DFT results

Formula & Space group & Case & Method & Remark & Result & experiment \\
\hline
rock-salt SrO & - & - & rev-vdW-DF2 & - & formation energy -2.95 eV/atom & formation enthalpy -592 kJ/mol (298 K, Kubaschewski thermochemical tables) \\
orthorhombic ZnSO$_{4}$·7H$_{2}$O & P2$_{1}$2$_{1}$2$_{1}$ & - & r2SCANh & - & calculated E$_{g}$ (direct) 6.53 eV & - \\
monoclinic gold chloride (AuCl$_{3}$) & P2$_{1}$/c & - & GGA-PBE & it relaxed far from the starting structure & formation energy -0.32 eV/atom & formation enthalpy -28.1 kcal/mol (298 K) \\
trigonal Bi2 Cl3 Cs3 I6 & P-3m1 & on the r2SCAN+rVV10 structure & an optimally tuned hybrid with spin-orbit coupling & - & calculated E$_{gap}$ 2.67 eV & band gap 2.07 eV \\
fluorite CdF2 & Fm-3m & - & SCAN & - & TO phonon frequency at Γ 211 1/cm & zone-centre TO phonon 206 cm⁻¹ (fluorite, 298 K) \\
CsCl-type LuPd & Pm-3m & - & DFT-LDA & - & magnetic moment per atom 0.00 μB per atom & - \\
monoclinic sodium titanium oxide (Na$_{2}$Ti$_{6}$O$_{13}$) & C2/m & - & r²SCAN & - & formation energy -3.16 eV/atom & formation enthalpy -6320 kJ/mol (powder, 298.15 K, hydrofluoric acid solution calorimetry) \\
monoclinic Ba2 Cl1 Cs1 S4 Sn1 & P2$_{1}$/c & - & HSE & - & calculated E$_{gap}$ 3.79 eV & Ba2 Cl1 Cs1 S4 Sn1 (α, monoclinic): band gap 2.6 eV \\
cubic Bi4 Ge3 O12 & I-43d & on the r2SCAN structure & DD-RSH-CAM with spin-orbit coupling & - & calculated E$_{gap}$ 5.64 eV & band gap 4.1 eV (eulytite, 298 K, approximate) \\
IrSb3 & Im-3 & - & GGA-PBE & - & formation energy -0.33 eV/atom & formation enthalpy -182 kJ/mol (powder, high-temperature direct synthesis calorimetry) \\
Zn2P2S6 & C2/m & - & r²SCAN & - & calculated E$_{gap}$ 2.49 eV & optical gap 3.4 eV \\
C54 TiSi2 & Fddd & - & GGA-PBE & - & volume 14.2 Å³/atom & volume 14.14 Å³/atom (diffraction) \\